DFT results

compound & symmetry & case & theory & remark & result & expt. \\
\hline
Ni3S2 & R32, #155 & - & DFT-r2SCAN & - & mass density 6.07 g/cc; E_compound − E_competing phases -37 meV per atom; atomization energy per atom 4.38 eV atom⁻¹; electronic density of states at the Fermi level N(EF) 0.41 per eV per atom & density 5.82 g/cm³ (heazlewoodite, measured specific gravity, natural mineral), cohesive energy 4.3 eV per atom \\
chalcopyrite CuGaTe2 & I-42d, #122 & - & Boltzmann equation in r2SCAN & - & coherence fraction κC/(κP + κC) at 300 K from r2SCAN BTE calculations 1.25 %; r2SCAN Boltzmann-transport lattice thermal conductivity anisotropy (highest/lowest direction) at 300 K 1.00; lowest directional κL at 300 K (r2SCAN, phonon BTE) 11.86 W/(m K); mode-averaged phonon linewidth normalized by frequency at 300 K with the r2SCAN meta-GGA 1.0 %; r²SCAN-calculated mean κph at 300 K 11.86 W/(m K) & thermal conductivity 6.7 W/(m K) (300 K, less the electrons' part, lattice part) \\
Sr2Ge3O8 & C2/m & - & r2SCANh & without LO-TO splitting & highest-frequency Γ mode without LO–TO splitting 727 cm-1 & - \\
Cd3Se2S & Cc, #9 & (010) facet & DFT-r2SCAN & - & surface energy per unit area 0.4 J/m2 & - \\
Nb5Sb4 & I4/m, #87 & - & the bands' velocities (r2SCAN, with PBEsol's spin-orbit correction) & - & bare plasma frequency from the r2SCAN functional, after any correction for spin-orbit effects 2.62 eV & - \\
RbAu4In6 & P-6m2, #187 & - & DFT-r2SCAN & - & magnetic moment 0.0 μB/atom & - \\
Fe5Ir4 & I4/mmm & - & DFT-r2SCAN & - & maximum magnetic moment on an individual atom 3.33 μB; net magnetization 0.32 T; Fermi-level spin polarization magnitude 6 %; energy gain of the FM state over the most stable alternative spin configuration -28 meV per magnetic atom & - \\
BSe & R-3m, #166 & - & DFT-HSE06 & - & computed E_gap 2.7 eV & - \\